DFT results

According to SevenNet-0 (machine-learned potential), monoclinic HfN6Ti4Zr [C2/m] (remark: without LO-TO splitting) has a highest-frequency Γ mode without LO–TO splitting of 554 cm⁻¹. At the DFT-PBE level, orthorhombic B4Fe2Mo [Immm] (under biaxial strain of +1.5% in the (100) plane) shows an a-axis length of 2.952 Å, a b of 3.139 Å, a cell length c of 12.78 Å, a mass density of 7.035 g/cm3, an average nearest-neighbor distance of 1.954 Å and a shortest bond length from Fe to its first coordination sphere of 2.095 Å. As measured, B4Fe2Mo (Immm) has a = 2.984, b = 3.128, c = 12.7 Å (diffraction, on the paper's own axes).